First-principles data

Task: estimate the PET-OMAD-S (machine-learned potential) result for Al₃Ga₂AsSb₄ in Cm.
Answer: longitudinal acoustic velocity (polycrystalline average) 4.396 km s⁻¹, polycrystalline shear wave velocity 2.486 km s⁻¹ and θD from elastic constants 272.4 K

Q: What does DFT-PBEsol give for GaAl₂AsSb₂ in Imm2?
A: The longitudinal acoustic velocity (polycrystalline average) is 4.711 km s⁻¹, the polycrystalline shear wave velocity is 2.655 km s⁻¹ and the θD from elastic constants is 293.6 K.

Task: estimate the DFT-PBEsol result for cubic barium titanate.
Answer: longitudinal acoustic velocity (polycrystalline average) 7.424 km s⁻¹, polycrystalline shear wave velocity 4.410 km s⁻¹ and θD from elastic constants 621.9 K
Experiment gives BaTiO3 (P4mm) a longitudinal speed of sound of 5.5 km/s and a transverse speed of sound of 3.16 km/s (298 K, poled ceramic, constant D).

Task: estimate the DFT-PBE result for zinc-blende gallium antimonide in F4̄3m.
Answer: longitudinal acoustic velocity (polycrystalline average) 3.859 km s⁻¹, polycrystalline shear wave velocity 2.216 km s⁻¹ and θD from elastic constants 234.9 K
Experimentally, it has a longitudinal speed of sound of 4.26 km/s (298 K), a transverse speed of sound of 2.52 km/s and a Debye temperature of 265 K.

Q: What does WC give for AlInS₃ in R3c?
A: The longitudinal acoustic velocity (polycrystalline average) is 5.889 km s⁻¹, the polycrystalline shear wave velocity is 3.127 km s⁻¹ and the θD from elastic constants is 385.8 K.

Q: What does rigid-ion Morse (force field) give for cubic SrSnO3 in Pm-3m?
A: The longitudinal acoustic velocity (polycrystalline average) is 6.671 km s⁻¹, the polycrystalline shear wave velocity is 3.849 km s⁻¹ and the θD from elastic constants is 534.9 K.

Q: What does PBE+D4 give for tiemannite (mercury selenide) (remark: doubtful)?
A: The longitudinal acoustic velocity (polycrystalline average) is 2.803 km s⁻¹, the polycrystalline shear wave velocity is 1.138 km s⁻¹ and the θD from elastic constants is 123.7 K.
Experiment gives HgSe (F-43m) a Debye temperature of 151 K (zincblende, from elastic constants, low-temperature limit).

Task: estimate the DFT (LDA) result for SiSn in F-43m.
Answer: longitudinal acoustic velocity (polycrystalline average) 5.054 km s⁻¹, polycrystalline shear wave velocity 2.950 km s⁻¹ and θD from elastic constants 326.3 K

Q: What does DFT-PBEsol give for magnesium orthosilicate in Fd3̄m?
A: The longitudinal acoustic velocity (polycrystalline average) is 9.838 km s⁻¹, the polycrystalline shear wave velocity is 5.794 km s⁻¹ and the θD from elastic constants is 905.5 K.
Experiment gives it a longitudinal speed of sound of 9.79 km/s (spinel, 298 K, isotropic aggregate (VRH)), a transverse speed of sound of 5.78 km/s (ringwoodite, 298 K, isotropic aggregate) and a Debye temperature of 1019 K (spinel, calorimetric, from heat capacity at 350-700 K).

Task: estimate the vdW-DF-cx result for villiaumite (sodium fluoride).
Answer: longitudinal acoustic velocity (polycrystalline average) 5.500 km s⁻¹, polycrystalline shear wave velocity 3.339 km s⁻¹ and θD from elastic constants 466.8 K
In experiments on it, the longitudinal speed of sound is 5.66 km/s (cubic, single crystal, 298 K), the transverse speed of sound is 3.323 km/s (NaCl structure, polycrystal, derived from elastic constants and density, VRH average) and the Debye temperature is 492 K (from elastic constants at 4.2 K).

Task: estimate the DFT-PBEsol result for zinc-blende aluminum nitride.
Answer: longitudinal acoustic velocity (polycrystalline average) 10.52 km s⁻¹, polycrystalline shear wave velocity 6.052 km s⁻¹ and θD from elastic constants 914.1 K
Experiment gives AlN (P63mc) a longitudinal speed of sound of 10.4 km/s and a Debye temperature of 966 K (single crystal, from elastic constants, average of measured single-crystal elastic constants). Experiment gives AlN (wurtzite, P63mc) a transverse speed of sound of 6333 m/s.

Q: What does DFT (LDA) give for ZnTe in F-43m?
A: The longitudinal acoustic velocity (polycrystalline average) is 3.901 km s⁻¹, the polycrystalline shear wave velocity is 2.100 km s⁻¹ and the θD from elastic constants is 232.9 K.
In experiments on it, the longitudinal speed of sound is 3.8 km/s (298 K) and the Debye temperature is 220 K.

Q: What does MACE-MPA-0 (machine-learned potential) give for GeSn₃Si₂N₈ in Pm?
A: The longitudinal acoustic velocity (polycrystalline average) is 6.407 km s⁻¹, the polycrystalline shear wave velocity is 3.097 km s⁻¹ and the θD from elastic constants is 429.3 K.

Task: estimate the DFT (LDA) result for cubic barium stannate.
Answer: longitudinal acoustic velocity (polycrystalline average) 6.481 km s⁻¹, polycrystalline shear wave velocity 3.780 km s⁻¹ and θD from elastic constants 519.9 K
Experiment gives it a longitudinal speed of sound of 6373 m/s (ceramic, 95% dense, ultrasonic pulse-echo), a transverse speed of sound of 3814 m/s (ceramic, 95% dense, ultrasonic pulse-echo) and a Debye temperature of 522 K (cubic, ceramic, from elastic constants).

Q: What does PET-OMat-S (machine-learned potential) give for Al₄PN₃ in P4̄3m?
A: The longitudinal acoustic velocity (polycrystalline average) is 9.525 km s⁻¹, the polycrystalline shear wave velocity is 5.324 km s⁻¹ and the θD from elastic constants is 753.3 K.

Q: What does DFT-PBE give for FeCoNi in I4mm?
A: The longitudinal acoustic velocity (polycrystalline average) is 5.566 km s⁻¹, the polycrystalline shear wave velocity is 2.668 km s⁻¹ and the θD from elastic constants is 398.9 K.

Task: estimate the AM05 result for B3 zinc oxide.
Answer: longitudinal acoustic velocity (polycrystalline average) 5.862 km s⁻¹, polycrystalline shear wave velocity 2.673 km s⁻¹ and θD from elastic constants 392.8 K
Experimentally, ZnO (hexagonal, point group 6mm, P63mc) has a longitudinal speed of sound of 6400 m/s, or 6.4 km/s (single crystal, extensional mode). Experimentally, ZnO (wurtzite, P63mc) has a transverse speed of sound of 2945 m/s and a Debye temperature of 415.8 K (single crystal, 293 K, from elastic constants, ultrasonic pulse).

Task: estimate the DFT-PBEsol result for CoPdNi in P3m1.
Answer: longitudinal acoustic velocity (polycrystalline average) 5.772 km s⁻¹, polycrystalline shear wave velocity 3.041 km s⁻¹ and θD from elastic constants 442.2 K

Q: What does DFT-r2SCAN give for diamond cubic silicon?
A: The longitudinal acoustic velocity (polycrystalline average) is 9.025 km s⁻¹, the polycrystalline shear wave velocity is 5.444 km s⁻¹ and the θD from elastic constants is 658.4 K.
As measured, it has a longitudinal speed of sound of 9.04 km/s, a transverse speed of sound of 5420 m/s, or 5.42 km/s (average value) and a Debye temperature of 640 K (bulk value).

Q: What does DFT-PBEsol give for rock-salt cadmium oxide (remark: doubtful)?
A: The longitudinal acoustic velocity (polycrystalline average) is 5.108 km s⁻¹, the polycrystalline shear wave velocity is 2.534 km s⁻¹ and the θD from elastic constants is 359.9 K.
In experiments on CdO (Fm-3m), the Debye temperature is 255 K (NaCl type, 298 K, diffraction, X-ray Debye-Waller factors).

Q: What does PBE+D3(BJ) give for Al₄AsP₃ in P4̄3m?
A: The longitudinal acoustic velocity (polycrystalline average) is 7.253 km s⁻¹, the polycrystalline shear wave velocity is 4.079 km s⁻¹ and the θD from elastic constants is 491.3 K.

Task: estimate the MACE-MPA-0 (machine-learned potential) result for Si₃Ge₃N₈ in R3̄m.
Answer: longitudinal acoustic velocity (polycrystalline average) 9.884 km s⁻¹, polycrystalline shear wave velocity 6.210 km s⁻¹ and θD from elastic constants 971.0 K

Q: What does MACE-MPA-0 (machine-learned potential) give for B₃P₂N in Cmc2₁?
A: The longitudinal acoustic velocity (polycrystalline average) is 9.657 km s⁻¹, the polycrystalline shear wave velocity is 5.497 km s⁻¹ and the θD from elastic constants is 837.3 K.

Q: What does DFT-PBEsol give for In₄AlP₂As₃ in C2?
A: The longitudinal acoustic velocity (polycrystalline average) is 4.623 km s⁻¹, the polycrystalline shear wave velocity is 2.515 km s⁻¹ and the θD from elastic constants is 282.9 K.

Task: estimate the PBE+D3(BJ) result for Au₄BrCl₃ in Imm2.
Answer: longitudinal acoustic velocity (polycrystalline average) 1.738 km s⁻¹, polycrystalline shear wave velocity 0.649 km s⁻¹ and θD from elastic constants 74.57 K

Task: estimate the MACE-MPA-0 (machine-learned potential) result for Sn3Si5Ge4 in P31m.
Answer: longitudinal acoustic velocity (polycrystalline average) 4.980 km s⁻¹, polycrystalline shear wave velocity 2.689 km s⁻¹ and θD from elastic constants 306.0 K

Task: estimate the SevenNet-l3i5 (machine-learned potential) result for Sn₂Si₃Ge₁₁ in Pm.
Answer: longitudinal acoustic velocity (polycrystalline average) 4.428 km s⁻¹, polycrystalline shear wave velocity 2.356 km s⁻¹ and θD from elastic constants 269.9 K

Q: What does DFT-PBEsol give for SrCaMg₂O₈ in P1̄?
A: The longitudinal acoustic velocity (polycrystalline average) is 6.597 km s⁻¹, the polycrystalline shear wave velocity is 3.208 km s⁻¹ and the θD from elastic constants is 475.9 K.

Task: estimate the PET-MAD-S 1.6 (machine-learned potential) result for In₂Ga₂As₂SbP in Pm.
Answer: longitudinal acoustic velocity (polycrystalline average) 4.303 km s⁻¹, polycrystalline shear wave velocity 2.427 km s⁻¹ and θD from elastic constants 270.5 K

Q: What does PW91 give for B1 indium nitride (remark: doubtful)?
A: The longitudinal acoustic velocity (polycrystalline average) is 5.902 km s⁻¹, the polycrystalline shear wave velocity is 3.373 km s⁻¹ and the θD from elastic constants is 475.2 K.
As measured, InN (P63mc) has a Debye temperature of 660 K (calorimetric, fit over narrow temperature range, heat capacity Debye fit).

Task: estimate the MACE-MPA-0 (machine-learned potential) result for cubic antiperovskite Ca₃GeO in Pm3̄m.
Answer: longitudinal acoustic velocity (polycrystalline average) 6.222 km s⁻¹, polycrystalline shear wave velocity 3.818 km s⁻¹ and θD from elastic constants 448.7 K

Q: What does DFT-PBEsol give for Cd2TiSnO6 in R3?
A: The longitudinal acoustic velocity (polycrystalline average) is 5.755 km s⁻¹, the polycrystalline shear wave velocity is 2.689 km s⁻¹ and the θD from elastic constants is 389.0 K.